Simulation summary

Task: estimate the SevenNet-l3i5 (machine-learned potential) result for Rh4NiIn5 in P4/mmm.
Answer: ΔH$_f$ -0.4 eV atom⁻¹

Q: What does GGA-PBEsol give for Ti$_8$Co$_7$Ir in I4/mmm?
A: The ΔH$_f$ is -0.5 eV atom⁻¹.

Task: estimate the rMS-RPBEl result for a nanosheet of ordered MoSe$_{1.5}$Te$_{0.5}$ in Pm (1 layer thick) (remark: doubtful: it includes the strain energy of another functional's geometry).
Answer: ΔH$_f$ -0.5 eV atom⁻¹

Task: estimate the r²SCAN result for α-NiMoO$_4$ in C2/m.
Answer: ΔH$_f$ -1.8 eV atom⁻¹
In experiments on NiMoO4 (C2/m), the formation enthalpy is -251.3 kcal/mol (298 K).

Task: estimate the r2SCAN+rVV10 result for Cr$_3$N in P6$_3$22.
Answer: ΔH$_f$ -0.1 eV atom⁻¹

Q: What does SCAN+rVV10 give for CdHg$_4$ZnS$_6$ in Cm (remark: doubtful: it includes the strain energy of another functional's geometry)?
A: The ΔH$_f$ is -0.4 eV atom⁻¹.

Q: What does HSE give for Pt$_2$B in P6$_3$/mmc (remark: doubtful: it includes the strain energy of another functional's geometry)?
A: The ΔH$_f$ is -0.3 eV atom⁻¹.

Q: What does r²SCAN give for ordered Ge$_{0.375}$Sn$_{0.375}$Si$_{0.25}$ in Cm?
A: The ΔH$_f$ is 0.1 eV atom⁻¹.

Q: What does SevenNet-0 (machine-learned potential) give for In$_4$Bi$_2$SeS$_7$ in Cm?
A: The ΔH$_f$ is -0.5 eV atom⁻¹.

Q: What does vdW-DF3-opt1 give for Pd3Au4Cu in C2/m (remark: doubtful: it includes the strain energy of another functional's geometry)?
A: The ΔH$_f$ is -0.1 eV atom⁻¹.

Task: estimate the rVV10 result for a nanosheet of CuAsSe$_2$ in Pnma (1 layer thick).
Answer: ΔH$_f$ 0.0 eV atom⁻¹

Q: What does PET-OMAD-S (machine-learned potential) give for NaLi$_3$B$_4$C$_4$ in P-6m2?
A: The ΔH$_f$ is -0.3 eV atom⁻¹.

Task: estimate the PET-OMat-S+D3(BJ) (machine-learned potential) result for As$_4$Se$_3$SBr$_4$ in Cm.
Answer: ΔH$_f$ -0.4 eV atom⁻¹

Q: What does PET-MAD-S 1.6 (machine-learned potential) give for Nb$_4$Ru$_8$LiIn$_3$ in Pm-3m?
A: The ΔH$_f$ is -0.3 eV atom⁻¹.

Task: estimate the LDA result for Al2SiO5 in Pnnm (remark: doubtful: it includes the strain energy of another functional's geometry).
Answer: ΔH$_f$ -3.4 eV atom⁻¹
When Al2SiO5 (Pnnm) is measured, the formation enthalpy is -2591.3 kJ/mol, or -3.3571 eV/atom (andalusite, 298 K).

Task: estimate the MACE-MPA-0 (machine-learned potential) result for Pd$_4$AgO$_8$ in C2/m.
Answer: ΔH$_f$ -0.5 eV atom⁻¹

Q: What does HSE give for MoPbO4 in I41md (remark: doubtful: it includes the strain energy of another functional's geometry)?
A: The ΔH$_f$ is -1.5 eV atom⁻¹.
When MoPbO4 (wulfenite, I41/a) is measured, the formation enthalpy is -1051.9 kJ/mol (298.15 K).

Q: What does SevenNet-l3i5 (machine-learned potential) give for L12 TmPt$_3$?
A: The ΔH$_f$ is -1.1 eV atom⁻¹.
In the lab, it shows a formation enthalpy of -364.4 kJ/mol (powder, direct synthesis calorimetry).

Task: estimate the r²SCAN result for Sn$_3$TeO$_4$Br$_2$ in Amm2.
Answer: ΔH$_f$ -1.2 eV atom⁻¹

Q: What does r²SCAN give for Mn2NiO8 in P-3 (remark: doubtful: it includes the strain energy of another functional's geometry)?
A: The ΔH$_f$ is -1.2 eV atom⁻¹.

Task: estimate the GGA-PBEsol result for Ba$_3$SrNi$_2$Bi$_2$O$_{12}$ in P-4m2.
Answer: ΔH$_f$ -1.8 eV atom⁻¹

Q: What does GGA-PBEsol give for Sc$_2$N in I4$_1$/amd?
A: The ΔH$_f$ is -1.4 eV atom⁻¹.

Q: What does r2SCAN+SOC give for TiIr$_2$Ga in I4/mmm?
A: The ΔH$_f$ is -0.9 eV atom⁻¹.

Q: What does PET-OMat-S (machine-learned potential) give for NdAuSb2 in P4/nmm?
A: The ΔH$_f$ is -0.7 eV atom⁻¹.

Task: estimate the GGA-PBEsol result for ZrW2 in P63/mmc.
Answer: ΔH$_f$ -0.1 eV atom⁻¹

Task: estimate the r²SCAN result for Ca$_8$Mg$_2$Rh in C2/m.
Answer: ΔH$_f$ -0.1 eV atom⁻¹

Task: estimate the PET-OMAD-S (machine-learned potential) result for Cu₄Ge₂SeSTe₄ in Cm.
Answer: ΔH$_f$ -0.1 eV atom⁻¹

Task: estimate the optB88-vdW result for Ti$_2$Pd$_2$Ag in P4/mbm (remark: doubtful: it includes the strain energy of another functional's geometry).
Answer: ΔH$_f$ -0.4 eV atom⁻¹

Task: estimate the r²SCAN result for CaRu$_2$S$_6$ in P-31m (remark: doubtful: it includes the strain energy of another functional's geometry).
Answer: ΔH$_f$ -0.7 eV atom⁻¹

Task: estimate the HSE result for Nb4ZnSnC2 in P-6m2 (remark: doubtful: it includes the strain energy of another functional's geometry).
Answer: ΔH$_f$ -0.5 eV atom⁻¹

Task: estimate the r²SCAN result for LuAlSi in Cmcm.
Answer: ΔH$_f$ -0.6 eV atom⁻¹

Q: What does GGA-PBEsol give for ScGaAlInN$_4$ in Pm?
A: The ΔH$_f$ is -0.9 eV atom⁻¹.